Simulation summary

When the Ce-Sn compound CeSn3 (Pm-3m) is calculated with BLYP, the elastic constant C33 is 64.3 GPa, the elastic constant C44 is 24.8 GPa and the elastic constant C66 is 24.8 GPa.
When BiCuOSe (P4/nmm) is calculated with rVV10, the elastic constant C33 is 89.1 GPa, the elastic constant C44 is 20.4 GPa and the elastic constant C66 is 35.5 GPa.
We ran rev-vdW-DF2 on AlB2-type TiB2 (P6/mmm) and found that its elastic constant C33 is 453 GPa, its elastic constant C44 is 263 GPa and its elastic constant C66 is 292 GPa. In experiments on TiB2 (P6/mmm), the C33 is 454.5 GPa (single crystal, 300 K, rectangular parallelepiped resonance), the C44 is 250 GPa (single crystal) and the C66 is 302.7 GPa (resonant ultrasound spectroscopy).
We ran PBE0 on GaN (gallium nitride) and found that its elastic constant C33 is 403 GPa, its elastic constant C44 is 101 GPa and its elastic constant C66 is 118 GPa. When GaN (P63mc) is measured, the C33 is 398 GPa (wurtzite), the C44 is 105 GPa (298 K) and the C66 is 122 GPa (wurtzite, Brillouin scattering).
We ran r2SCAN on zincblende CuCl (F-43m) and found that its elastic constant C33 is 65.0 GPa, its elastic constant C44 is 12.0 GPa and its elastic constant C66 is 12.0 GPa. Experimentally, it has a C44 of 13.6 GPa (nantokite).
When ReB4 (P63/mmc) is calculated with revPBE, the elastic constant C33 is 985 GPa, the elastic constant C44 is 170 GPa and the elastic constant C66 is 217 GPa.
When chalcopyrite ZnGeP2 is calculated with LAK, the elastic constant C33 is 128 GPa, the elastic constant C44 is 68.5 GPa and the elastic constant C66 is 67.9 GPa.
When chalcopyrite CuInTe2 is calculated with revTPSS, the elastic constant C33 is 63.4 GPa, the elastic constant C44 is 27.1 GPa and the elastic constant C66 is 27.7 GPa.
We ran r²SCAN+D3 on cubic ZrN and found that its elastic constant C33 is 577 GPa, its elastic constant C44 is 126 GPa and its elastic constant C66 is 126 GPa. Experimentally, it has a C44 of 138 GPa (295 K, neutron scattering).
When Mn3Al2Si3O12 garnet is calculated with r²SCANh, the elastic constant C33 is 317 GPa, the elastic constant C44 is 95.2 GPa and the elastic constant C66 is 95.2 GPa. Measurements on it find a C44 of 95.2 GPa (spessartite, garnet, single crystal, 298 K, 95 mol% spessartite).
When NaCl (sodium chloride) is calculated with revPBE, the elastic constant C33 is 37.0 GPa, the elastic constant C44 is 11.9 GPa and the elastic constant C66 is 11.9 GPa. Experiment gives NaCl (Fm-3m) a C44 of 12.66 GPa (single crystal) and a C66 of 12.8 GPa (single crystal).
We ran r²SCANh on rocksalt YbSe (Fm-3m) and found that its elastic constant C33 is 133 GPa, its elastic constant C44 is 31.6 GPa and its elastic constant C66 is 31.6 GPa.
We ran PBEsol on auricupride (Cu3Au) and found that its elastic constant C33 is 215 GPa, its elastic constant C44 is 80.9 GPa and its elastic constant C66 is 80.9 GPa. As measured, it has a C44 of 66.3 GPa (fcc, single crystal, ordered).
When α-Bi2Te3 is calculated with HSEsol, the elastic constant C33 is 29.3 GPa, the elastic constant C44 is 19.1 GPa and the elastic constant C66 is 26.9 GPa. In experiments on it, the C33 is 47.68 GPa (single crystal, 300 K), the C44 is 25 GPa (Brillouin scattering near the c axis) and the C66 is 23.35 GPa (single crystal, 300 K, sound velocity).
We ran r²SCAN+D3 on NaMgF3 (Pnma) and found that its elastic constant C33 is 131 GPa, its elastic constant C44 is 42.4 GPa and its elastic constant C66 is 49.9 GPa.
We ran RPBE on layered perovskite Sr2RuO4 (I4/mmm) and found that its elastic constant C33 is 193 GPa, its elastic constant C44 is 58.6 GPa and its elastic constant C66 is 51.2 GPa. Measurements on it find a C33 of 257.2 GPa (tetragonal layered perovskite, single crystal, 4 K, resonant ultrasound spectroscopy), a C44 of 65.7 GPa (300 K, resonant ultrasound spectroscopy) and a C66 of 65.5 GPa (tetragonal layered perovskite, single crystal, 4 K, resonant ultrasound spectroscopy).
When ZnTe (F-43m) is calculated with PBE+D3, the elastic constant C33 is 68.5 GPa, the elastic constant C44 is 31.3 GPa and the elastic constant C66 is 31.3 GPa. In the lab, it shows a C44 of 31.2 GPa (300 K).
When TbIG (Tb3Fe5O12) is calculated with BEEF-vdW, the elastic constant C33 is 233 GPa, the elastic constant C44 is 66.5 GPa and the elastic constant C66 is 66.5 GPa.
We ran r²SCAN+rVV10 on Sr(NO3)2 (Pa-3) and found that its elastic constant C33 is 53.2 GPa, its elastic constant C44 is 22.0 GPa and its elastic constant C66 is 22.0 GPa. In the lab, it shows a C44 of 14.6 GPa (single crystal, 293 K, ultrasonic).
We ran r²SCAN+D3 on antifluorite Mg2Pb and found that its elastic constant C33 is 83.3 GPa, its elastic constant C44 is 38.4 GPa and its elastic constant C66 is 38.4 GPa. When it is measured, the C44 is 30.9 GPa.
We ran PBE0 on L12 ScAl3 and found that its elastic constant C33 is 203 GPa, its elastic constant C44 is 80.1 GPa and its elastic constant C66 is 80.1 GPa.
We ran PBE+D3 on the Gd-Al compound GdAl2 (Fd-3m) and found that its elastic constant C33 is 178 GPa, its elastic constant C44 is 65.5 GPa and its elastic constant C66 is 65.5 GPa. Experiment gives it a C44 of 64.61 GPa (4 K, measured elastic constants).
We ran vdW-DF2 on cubic NbC and found that its elastic constant C33 is 548 GPa, its elastic constant C44 is 153 GPa and its elastic constant C66 is 153 GPa. Measurements on it find a C44 of 150 GPa (rock salt, single crystal).
When B1 RbBr is calculated with AM05, the elastic constant C33 is 25.7 GPa, the elastic constant C44 is 4.3 GPa and the elastic constant C66 is 4.3 GPa. In the lab, RbBr (Fm-3m) shows a C44 of 3.8 GPa (NaCl type, single crystal, 298 K).